PET-OMat-S (machine-learned potential) gives wurtzite AlP [P63mc, hexagonal] an atomic volume of 20.9 Å³/atom. DFT-PBEsol predicts that wurtzite GaP has an atomic volume of 20.1 Å³/atom. Experiment gives GaP (F-43m) a volume of 20.24 Å³/atom (diffraction). DFT-PBE predicts that WC-type CrC [P-6m2, hexagonal] has an atomic volume of 8.3 Å³/atom. SevenNet-0 (machine-learned potential) predicts that Si3CGe2 [P3m1] (-3% biaxial strain in the (0001) plane) has an atomic volume of 16.6 Å³/atom. DFT-PBEsol predicts that Mg3CdO4 [Pm-3m, cubic] (at 6 GPa) has an atomic volume of 10.2 Å³/atom. DFT (LDA) gives SC16 AlAs an atomic volume of 20.5 Å³/atom. In the lab, AlAs (F-43m) shows a volume of 22.67 Å³/atom (diffraction). Stillinger-Weber (force field) predicts that CdHgZn2S4 [P3m1, trigonal] (-1% isotropic strain within the (0001) plane) has an atomic volume of 22.0 Å³/atom. EAM (force field) predicts that Fe2Pt3Ni3 [P-4m2, tetragonal] (-3% isotropic strain within the (001) plane) has an atomic volume of 12.0 Å³/atom.